Calculated properties

According to PET-MAD-S 1.6 (machine-learned potential), HfWNb2N4 (P-6m2) has a single-crystal elastic constant C44 of 153.5 GPa, a Poisson's ratio ν_H in the Hill approximation of 0.247, a longitudinal acoustic velocity (polycrystalline average) of 6.407 km s⁻¹, a transverse sound velocity v_t of the polycrystalline aggregate of 3.716 km s⁻¹ and a θ_D^el of 556.9 K.

At the SevenNet-0 (machine-learned potential) level, MoTiTa (I4mm) shows a single-crystal elastic constant C44 of 25.67 GPa, a Poisson's ratio ν_H in the Hill approximation of 0.422, a longitudinal acoustic velocity (polycrystalline average) of 4.674 km s⁻¹, a transverse sound velocity v_t of the polycrystalline aggregate of 1.717 km s⁻¹ and a θ_D^el of 226.8 K.

According to rigid-ion Morse (force field), alpha-cristobalite SiO2 (P41212) has a single-crystal elastic constant C44 of 69.63 GPa, a Poisson's ratio ν_H in the Hill approximation of -0.144, a longitudinal acoustic velocity (polycrystalline average) of 5.259 km s⁻¹, a transverse sound velocity v_t of the polycrystalline aggregate of 3.946 km s⁻¹ and a θ_D^el of 532.9 K. Experimentally, it has a C44 of 67.2 GPa (single crystal, Brillouin scattering), a Poisson's ratio of -0.16 (α-cristobalite, average over directions) and a Debye temperature of 475 K (α-cristobalite, calorimetric, low-temperature limit, approximate). Experimentally, SiO2 (amorphous) has a longitudinal speed of sound of 5.95 km/s. Experimentally, SiO2 (amorphous, fused quartz) has a transverse speed of sound of 3764 m/s, or 3.764 km/s.

At the PET-OMAD-S (machine-learned potential) level, NiAs-type vanadium phosphide shows a single-crystal elastic constant C44 of 228.8 GPa, a Poisson's ratio ν_H in the Hill approximation of 0.209, a longitudinal acoustic velocity (polycrystalline average) of 7.924 km s⁻¹, a transverse sound velocity v_t of the polycrystalline aggregate of 4.806 km s⁻¹ and a θ_D^el of 674.8 K.

At the PET-OMAD-S (machine-learned potential) level, chalcopyrite ZnSnAs2 (I-42d) shows a single-crystal elastic constant C44 of 38.88 GPa, a Poisson's ratio ν_H in the Hill approximation of 0.286, a longitudinal acoustic velocity (polycrystalline average) of 4.186 km s⁻¹, a transverse sound velocity v_t of the polycrystalline aggregate of 2.293 km s⁻¹ and a θ_D^el of 260.1 K. Experiment gives it a transverse speed of sound of 2.49 km/s and a Debye temperature of 271.1 K (extrapolated to 0 K).

At the PET-OMAD-S (machine-learned potential) level, OsB₂ (osmium diboride) (P6₃/mmc) shows a single-crystal elastic constant C44 of 195.3 GPa, a Poisson's ratio ν_H in the Hill approximation of 0.264, a longitudinal acoustic velocity (polycrystalline average) of 6.368 km s⁻¹, a transverse sound velocity v_t of the polycrystalline aggregate of 3.607 km s⁻¹ and a θ_D^el of 575.4 K. Experiment gives OsB2 (Pmmn) a Debye temperature of 550 K.

According to MACE-MPA-0 (machine-learned potential), AlRuTi (I4mm) has a single-crystal elastic constant C44 of 81.44 GPa, a Poisson's ratio ν_H in the Hill approximation of 0.296, a longitudinal acoustic velocity (polycrystalline average) of 6.067 km s⁻¹, a transverse sound velocity v_t of the polycrystalline aggregate of 3.265 km s⁻¹ and a θ_D^el of 441.5 K.

At the PET-OMAD-S (machine-learned potential) level, ordered AlP₀.₇₅As₀.₂₅ (P-4m2) shows a single-crystal elastic constant C44 of 53.28 GPa, a Poisson's ratio ν_H in the Hill approximation of 0.279, an empirical-model Hv of 6.165 GPa, a longitudinal acoustic velocity (polycrystalline average) of 7.000 km s⁻¹, a transverse sound velocity v_t of the polycrystalline aggregate of 3.874 km s⁻¹ and a θ_D^el of 465.4 K.

According to EAM (force field), Al₆WTi (P4/mmm) (remark: doubtful: it relaxed to a cell whose proportions differ from the given one's by over 8%) has a single-crystal elastic constant C44 of 32.33 GPa, a Poisson's ratio ν_H in the Hill approximation of 0.362, a longitudinal acoustic velocity (polycrystalline average) of 4.899 km s⁻¹, a transverse sound velocity v_t of the polycrystalline aggregate of 2.280 km s⁻¹ and a θ_D^el of 298.2 K.

According to PBEsol, Li (Im-3m) has a single-crystal elastic constant C44 of 10.71 GPa and a Poisson's ratio ν_H in the Hill approximation of 0.360. In experiments on it, the C44 is 8.78 GPa (bcc, single crystal, 298 K) and the Poisson's ratio is 0.36 (bcc).

At the PET-OMAD-S (machine-learned potential) level, ordered In₀.₅Ga₀.₅N (R-3m) shows a single-crystal elastic constant C44 of 96.09 GPa, a Poisson's ratio ν_H in the Hill approximation of 0.301, a longitudinal acoustic velocity (polycrystalline average) of 6.255 km s⁻¹, a transverse sound velocity v_t of the polycrystalline aggregate of 3.335 km s⁻¹ and a θ_D^el of 498.7 K.

According to PET-OMAD-S (machine-learned potential), PtCd (P-6m2) has a single-crystal elastic constant C44 of 49.36 GPa, a Poisson's ratio ν_H in the Hill approximation of 0.362, a longitudinal acoustic velocity (polycrystalline average) of 3.789 km s⁻¹, a transverse sound velocity v_t of the polycrystalline aggregate of 1.760 km s⁻¹ and a θ_D^el of 230.4 K.